Simulation summary

According to WC, the copper germanide Cu7Ge (Fm-3m, No. 225) (+0.75% shear deformation between [110] and [001]) has a DOS near E_F (about ±0.2 eV) of 0.276 states/eV per atom.

According to r2SCAN+rVV10, h-BN (P63/mmc) has a volume per atom of 9 Å³/atom. Experiment gives it a volume of 9.04 Å³/atom (diffraction).

At the DFT-PBEsol level, Sr2P2O7 (C2/m, No. 12) shows a static relative permittivity of 8. Experiment gives Sr2P2O7 (α, Pnma) a static permittivity of 7.1 (ceramic, at microwave frequency).

According to DFT-r2SCAN, intermetallic Ni2PtAg3Bi6 (R-3, No. 148) (+0.5% isotropic strain within the (0001) plane) has a DOS near E_F (about ±0.4 eV) of 0.379 states/eV per atom, a strain-induced change in total energy of 0.463 meV per atom and an average in-plane stress (tensile positive) of 0.576 GPa.

According to DFT-HSE06, ordered Cs1.5Rb0.5LiP (Pm, No. 6) (ε_[100] = -3%, uniaxial) has a computed E_g of 1.6 eV.

At the EAM (force field) level, intermetallic Ni2Pt2Al (C2/m, No. 12) shows a volume per atom of 13 Å³/atom.

According to B1WC, CaGa4O7 (C2/c) has a computed E_g of 4.2 eV.

According to SCAN0, the lanthanum thallium sulfide LaTlS2 (R3m, No. 160) has a volume per atom of 29 Å³/atom.

At the rSCAN level, W2RuAg (Cmmm) (remark: doubtful) shows a Fermi-surface average of v_F of 4.761 10⁵ m/s.

At the DFT-r2SCAN level, Ba2Ag5BiSe5S (Cm, No. 8) shows an orientationally averaged electronic relative permittivity ε_r,∞ of 8.608 and a mean long-wavelength refractive index of 2.934.

At the PET-OMat-S (machine-learned potential) level, LaAuS2 (P21/m) (+1.2% uniaxial strain along [100]) (remark: doubtful) shows a strain-induced change in total energy of 0.579 meV per atom and a uniaxial stress (tension positive) of 0.482 GPa.

At the DFT-r2SCAN level, NH4At (P-43m, No. 215) shows a volume per atom of 15 Å³/atom.

According to PET-OMat-S (machine-learned potential), the lanthanum copper silicide LaCuSi (P63/mmc, No. 194) (ε_[11-20] = -3%, uniaxial) has a wavenumber of the lowest-lying optical phonon at the Brillouin zone centre (negative if imaginary) of 75.77 cm-1.

According to DFT-PBEsol, γ-CuBr (F-43m) (at 2 GPa) (remark: without LO-TO splitting) has a highest Γ-point phonon frequency of 161 cm-1. Experimentally, CuBr (F-43m) at ambient pressure has a highest zone-centre phonon of 135 cm⁻¹ (77 K, inelastic neutron scattering).

According to OFR2, Be3ZnTe4 (P-43m) has a computed E_g of 2.1 eV.

According to optB88-vdW, the gold tin antimonide Au2SnSb (R-3m, No. 166) has a Debye temperature from elastic constants of 138.6 K.

According to optB88-vdW, the magnesium rhodium silicide MgRhSi (P-62m, No. 189) (at the lattice parameters of MgRhGa) has a computed E_g of 0.0 eV.

According to DFT (LDA), Be4SeO3 (P-43m, No. 215) has an optical anisotropy Δn (n_e − n_o) of 0.000.

At the MACE-MPA-0 (machine-learned potential) level, MgScNO (Pmma, No. 51) (remark: without LO-TO splitting) shows a highest Γ-point phonon frequency of 532 cm-1.

At the r2SCAN+D3(BJ) level, Hf2GeS4Se2 (Cm, No. 8) (ε_[010] = -1.5%, uniaxial) (remark: doubtful: two programs disagree under rVV10) shows a maximum first-shell bond length around sulfur of 2.560 angstrom.

According to DFT (LDA), intermetallic TaNiCo4 (F-43m, No. 216) has a net spin moment of 0.6 μ_B/atom.

At the optB88-vdW level, the lutetium tin carbide Lu3SnC (Pm-3m, No. 221) shows an enthalpy of formation of -0.7 eV atom⁻¹.

According to DFT-PBEsol, Sn2Ge5C (Cmm2) has a DOS near E_F (about ±0.2 eV) of 0.151 states/eV per atom.

At the DFT-r2SCAN level, BaCdOPo (P63mc, No. 186) shows a unit cell dimension a of 4.506 angstrom, a cell length c of 13.50 angstrom, a mass density of 6.641 g cm⁻³, an average nearest-neighbor distance of 2.453 angstrom, a shortest Ba nearest-neighbour distance of 2.657 angstrom and a maximum first-shell bond length around barium of 2.657 angstrom.

According to r2SCAN+rVV10, K2NiF4-type Rb2ZnF4 has a volume per atom of 16 Å³/atom.

According to DFT-HSE06, Cs2ZnF5 (P4/mmm) (remark: doubtful: the average over energy may be far from the value at the Fermi level itself, and can even change the other way) has a DOS near E_F (about ±0.2 eV) of 0.674 states/eV per atom.

According to DFT-r2SCAN, ordered In0.8Al0.2P0.8As0.2 (Imm2, No. 44) (-1.5% isotropic strain within the (010) plane) has a wavenumber of the lowest-lying optical phonon at the Brillouin zone centre (negative if imaginary) of 52.47 cm-1.

According to PET-MAD-S 1.6 (machine-learned potential), Ga2Te3 (I41md) (-1.5% biaxial strain in the (001) plane) has a strain-induced change in total energy of 3.068 meV per atom and an average in-plane stress (tensile positive) of -0.954 GPa.

According to rVV10, SOI2 (P21/m) (on the lattice of SOBr2) (remark: without LO-TO splitting) has a highest Γ-point phonon frequency of 1097 cm-1.

At the PET-OMAD-S (machine-learned potential) level, A15 Nb3Rh shows a shear modulus (VRH average) of 73.00 GPa, a polycrystalline Young's modulus (Hill) of 193.3 GPa, a c11 of 320.4 GPa, a c12 of 114.1 GPa, a c44 of 57.76 GPa and a Poisson's ratio (Voigt–Reuss–Hill average) of 0.324.

According to DFT-r2SCAN, RbCa2Cl5 (Immm) (remark: without LO-TO splitting) has a highest Γ-point phonon frequency of 256 cm-1.

At the DFT-PBEsol level, intermetallic LiHfPdAl (F-43m, No. 216) shows a volume per atom of 15 Å³/atom.